First-principles data

Formula & Space group & Functional & Remark & Calculated band gap [eV] & experimental value \\
\hline
potassium sodium cadmium telluride KNaCdTe$_2$ & P-4m2 & HSEsol & - & 2.1 & - \\
Tl4Mo3Se3 & P63/m & r2SCAN meta-GGA & - & 0.0 & - \\
copper nickel oxide CuNi$_2$O$_3$ & C2/m & HSE06 hybrid DFT & - & 3.2 & - \\
Li$_8$Sb$_2$O$_8$(O$_2$) & Pc & r2SCAN meta-GGA & - & 2.5 & - \\
intermetallic SrZn$_2$Al$_2$ & I4/mmm & r2SCAN meta-GGA & - & 0.0 & - \\
CNSeCl & Pnma & PBE+D3 & - & 1.7 & - \\
intermetallic HfAuAl & Pnma & HSE06 hybrid DFT & - & 0.0 & - \\
Sr$_2$TiGeO$_6$ & P4/mmm & r2SCAN meta-GGA & - & 2.2 & - \\
thallium lead selenide TlPb$_3$Se$_4$ & Pm-3m & r2SCAN meta-GGA & - & 0.0 & - \\
SbOCl$_2$ & P-1 & r2SCAN+D4 & - & 2.8 & - \\
K$_2$SiF$_6$ & P-3m1 & HSE06 hybrid DFT & - & 10.0 & K2SiF6 (Fm-3m): optical gap 9.6 eV (powder, 7.3 K, exciton peak in synchrotron VUV luminescence excitation spectrum) \\
strontium calcium ruthenium oxide Sr$_2$CaRuO$_6$ & P2$_1$/c & DFT (PBE) & - & 0.0 & - \\
scandium zirconium chloride ScZr$_2$Cl$_3$ & C2/m & HSE06 hybrid DFT & - & 0.0 & - \\
ErSF & P4/nmm & HSE06 hybrid DFT & 4f levels left out & 2.1 & - \\
ordered LuOI$_{0.5}$Br$_{0.5}$ & P4mm & HSEsol & - & 4.0 & - \\
LuTaO4 & I41/amd & r2SCAN meta-GGA & - & 4.9 & - \\